Computed values

DFT-PBEsol gives TiWSi2 in R-3m, No. 166 an electronic density of states near the Fermi level (within about 0.2 eV) of 0.575 states/eV per atom and an average Fermi velocity of 3.944 10⁵ m/s.
WC gives Ti4CrAlN2 in P-6m2 (+1% uniaxial strain along [0001], other dimensions held) a calculated energy gap of 0.00 eV.
revPBE predicts that w-aluminum nitride (remark: without LO-TO splitting) has a highest phonon wavenumber at q = 0 (without LO–TO splitting) of 703 cm^-1. As measured, AlN (F-43m) has a highest zone-centre phonon of 646 cm⁻¹ (film, infrared spectroscopic ellipsometry).
DFT-r2SCAN gives Ba2VRuO6 in P4/mmm (+3.6% shear strain between [100] and [001]) (remark: doubtful) a magnetization M of 0.20 μB per atom.
DFT-PBE predicts that Ga2Pt2TiSr in Imm2, No. 44 (at 1 GPa) has an average volume per atom of 19.8 Å³ per atom.
HSE06@PBE gives GeHf3O8 in Cmmm, No. 65 a calculated energy gap of 4.13 eV.
MACE-MPA-0+D3(BJ) (machine-learned potential) gives zirconium germanate in I-4m2, No. 119 a C44 of 45.28 GPa, a ν (Hill average) of 0.358, a longitudinal sound speed in the polycrystalline material of 7.008 km/s, an aggregate shear-wave velocity V_S of 3.294 km/s and a Θ_D (elastic) of 472.3 K.
DFT-PBEsol predicts that 4H-strontium manganite (remark: not the ground state) has a magnetization M of 0.60 μB per atom.
MACE-MPA-0 (machine-learned potential) predicts that a sheet of HfSTe (+0.5% biaxial strain in its plane) has a lowest zone-centre optic mode frequency (negative when imaginary) of 96.24 cm^-1.
DFT-PBE gives PdAuAgBi in R-3m (at 5 GPa) a relative volume change of -4.403 %.
DFT-PBEsol gives B2 FeCo a bulk modulus K of 221 GPa. When it is measured, the bulk modulus is 188 GPa (300 K).
r²SCAN+rVV10 gives ordered HfS1.5Te0.5 in P3m1, No. 156 a theoretical density of 6.684 g cm⁻³, an average nearest-neighbor distance of 2.611 angstrom, a unit cell dimension a of 3.595 angstrom, a unit-cell parameter c of 12.89 angstrom and an average Hf-site bond length (6 nearest neighbors) of 2.643 angstrom.
DFT-PBEsol gives InSc2Y2N5 in I4mm, No. 107 (-2% biaxial strain in the (001) plane) an average volume per atom of 12.6 Å³ per atom.
DFT-PBEsol gives huntite-type Fe3LaB4O12 (+1.5% biaxial strain in the (0001) plane, other dimensions held) (remark: not the ground state; doubtful) a m_h* (harmonic average over directions) of 2.548 m0.
DFT-PBEsol gives zinc-blende Si0.5Ge0.5 (+1.6% biaxial strain in the (110) plane, other dimensions held) (remark: without LO-TO splitting) a highest phonon wavenumber at q = 0 (without LO–TO splitting) of 396 cm^-1. Experiment gives Si0.5Ge0.5 (diamond-type random alloy, Fd-3m) a highest zone-centre phonon of 490 cm⁻¹ (film, 300 K, Raman scattering).
HSE06@PBE gives InYN2 in R-3m, No. 166 (at 4.5 GPa) a calculated energy gap of 2.99 eV.
DFT-PBE predicts that La2AlLuO6 in Pm has a unit cell dimension a of 5.863 angstrom, a b of 3.857 angstrom, a unit-cell parameter c of 7.963 angstrom, a theoretical density of 5.679 g cm⁻³, an average nearest-neighbor distance of 2.034 angstrom and a β (conventional cell) of 110.8 °.
DFT (LDA) gives GeS2 in P3221 an average volume per atom of 21.6 Å³ per atom. Experimentally, GeS2 (I-42d) has a volume of 22.88 Å³/atom (diffraction).
MACE-MPA-0 (machine-learned potential) predicts that TaLi3Se2Te2 in F-43m, No. 216 has a heat of formation of -0.89 eV/atom.
revTPSS predicts that Si3GeN4SeO in P1, No. 1 (remark: doubtful) has a m_h* (harmonic average over directions) of 1.790 m0.
DFT-PBE predicts that Sn2Fe5MnGe2 in Cm, No. 8 (+2% uniaxial strain along [100]) has a magnetization M of 1.11 μB per atom.
optB88-vdW predicts that ordered Cd0.5Zn0.5O in P-4m2, No. 115 (remark: doubtful: the gap is so narrow that the bands may be crossed or inverted) has a calculated minimum direct band gap of 0.116 eV.
DFT-PBE gives InCuAg in I4mm, No. 107 (+1% uniaxial strain along [001], other dimensions held) an electronic density of states near the Fermi level (within about 0.2 eV) of 0.257 states/eV per atom and an average Fermi velocity of 11.77 10⁵ m/s.
DFT-PBE gives InYAlN3 in P21 a m_h* (harmonic average over directions) of 1.843 m0.